Simulation summary

Ag2HgSnSe2Te2 (C2) was studied in r2SCAN, where its ΔE_f equals -0.2 eV/atom.

Within HSE06+D3(BJ), monoclinic HfZr2S2Te4 (Cm, #8) (-1.2% isotropic strain within the (001) plane) is found to have a calculated energy gap of 0.0 eV.

Within PBEsol, tetragonal BaCaSn2O6 (P4/mmm, #123) is found to have a ΔE_f of -2.3 eV/atom.

Within PBEsol, monoclinic Mn4Fe8NiPd (C2, #5) (remark: doubtful) is found to have a net magnetic moment μ of 0.6 μB/atom.

Within r2SCAN, monoclinic CoAg2Sn4 (C2/m, #12) is found to have a Debye characteristic temperature from elastic data of 260.2 K.

Tl2SnSeTe (P21/m) was studied in r2SCAN, where its reflectivity at 589 nm equals 43.06 %, its n at 589 nm equals 4.135, its n at 193 nm equals 1.024 and its imaginary part of the refractive index at 193 nm equals 1.738.

Within PBEsol, tetragonal CrPd3 (I4/mmm, #139) is found to have a density of states N(E) averaged over approximately E_F ± 0.2 eV of 1.320 states/eV per atom, a spin polarization P close to the Fermi level of 54.17 % and a max. atomic spin moment m_s of 2.668 μB.

Within MACE-MPA-0 (machine-learned potential), PbPtO4 (I41md) is found to have a ΔE_f of -0.8 eV/atom.

Ni2Mo3O8 (P63mc) was studied in r2SCAN (remark: doubtful: this method may have relaxed the cell to another structure than the given one), where its net magnetic moment μ equals 0.3 μB/atom.

ZrSn2PtS8 (P3m1) was studied in HSE06, where its calculated energy gap equals 1.4 eV.

Within r²SCAN-L, HfZr2C2 (P3m1) (remark: doubtful: it includes the strain energy of another functional's geometry) is found to have a ΔE_f of -0.8 eV/atom.

trigonal RbCrVCl6 (P-31c, #163) (+1.5% isotropic strain within the (0001) plane) was studied in HSE06, where its max. atomic spin moment m_s equals 3.007 μB, its strain energy equals 2.802 meV/atom and its mean in-plane stress σ_∥ (positive = tensile) equals 0.780 GPa.

cubic LuWF6 (Fm-3m, #225) was studied in optB88-vdW, where its Poisson's ratio (Hill) equals 0.375.

Ta5W4Ni (P4/mmm) was studied in r2SCAN, where its cell volume per atom equals 16 Å³ per atom.

Within r2SCAN, tetragonal Cu3AgIn5 (I-4m2, #119) is found to have a density of states N(E) averaged over approximately E_F ± 0.2 eV of 0.295 states/eV per atom.

Within r2SCAN, tetragonal Ta4C5 (I4/m, #87) (same cell size and shape as Ta4N5) is found to have a density of states N(E) averaged over approximately E_F ± 0.2 eV of 0.337 states/eV per atom.

Within LDA, P2-type sodium cobalt oxide (applied [1-100]–[0001] shear of +1.5%) is found to have a calculated E_g^dir of 0.774 eV.

Within PBEsol, orthorhombic Fe5CoGa2 (Pbam, #55) (-0.5% axial strain in the [100] direction) is found to have a net magnetic moment μ of 1.6 μB/atom.

rhombohedral SrIn2CdCl6 (R3, #146) was studied in HSE06, where its ΔE_f equals -1.5 eV/atom.

Within B1WC, SrTiIrAl (F-43m) is found to have a K_0 of 124 GPa.

Within vdW-DF3-opt1, rhombohedral ScRh4Ga3 (R-3m, #166) is found to have a density of states N(E) averaged over approximately E_F ± 0.2 eV of 0.318 states/eV per atom.

Within HSE06, Hg2Cd3Se4Te (Imm2) is found to have a cell volume per atom of 30 Å³ per atom.

tetragonal LiSr2AuO4 (P4/mmm, #123) was studied in PBEsol, where its volumetric mass density equals 6.734 g/cm³, its mean nearest-neighbor separation equals 2.163 Å, its cell parameter a equals 5.681 Å, its c-axis length equals 3.386 Å and its Au-site bond length averaged over the 4 nearest neighbours equals 2.010 Å.

Within HISS, monoclinic C4HN5 (P21/c, #14) is found to have an electron effective mass m* of 2.14 m_0.

Ti2VMoS8 (Pmm2) was studied in r²SCAN+rVV10, where its volumetric mass density equals 3.726 g/cm³, its mean nearest-neighbor separation equals 2.396 Å, its cell parameter a equals 3.252 Å, its unit cell dimension b equals 12.12 Å, its c-axis length equals 5.645 Å and its S-site bond length averaged over the 3 nearest neighbours equals 2.403 Å.

Within GFN1-xTB (tight binding), orthorhombic W3MoS8 (Imm2, #44) (-3% isotropic strain within the (010) plane) (remark: doubtful: it relaxed to a cell whose proportions differ from the given one's by over 8%) is found to have a calculated E_g^dir of 1.660 eV. In the lab, Mo0.25W0.75S2 (alloy, P63/mmc) shows an optical gap of 1.9 eV (1 layer, reflectance contrast at room temperature).

Within PBEsol+DMFT, Ca2V3O8 (C2/m) (+0.75% biaxial strain in the (001) plane) is found to have a calculated energy gap of 0.5 eV.

tetragonal Cs2ZnCdAs2 (P-4m2, #115) was studied in HSE06, where its calculated energy gap equals 0.6 eV.

tetragonal Co2NiIn (P4/mmm, #123) was studied in MACE-MPA-0 (machine-learned potential) (remark: doubtful: it relaxed to a cell whose proportions differ from the given one's by over 8%), where its lowest ω_opt(Γ) (< 0 if imaginary) equals 22.84 cm^-1.

Within SevenNet-l3i5 (machine-learned potential), Y2Pt2In (P4/mbm) (+1.5% biaxial strain in the (001) plane) is found to have a cell volume per atom of 23 Å³ per atom.

Within r2SCAN, Ti3TaC3 (Cmcm) is found to have a Debye characteristic temperature from elastic data of 648.5 K.

Within PBEsol, tetragonal ReNi4 (I4/m, #87) (remark: without LO-TO splitting) is found to have a highest Γ-point phonon frequency of 286 cm^-1.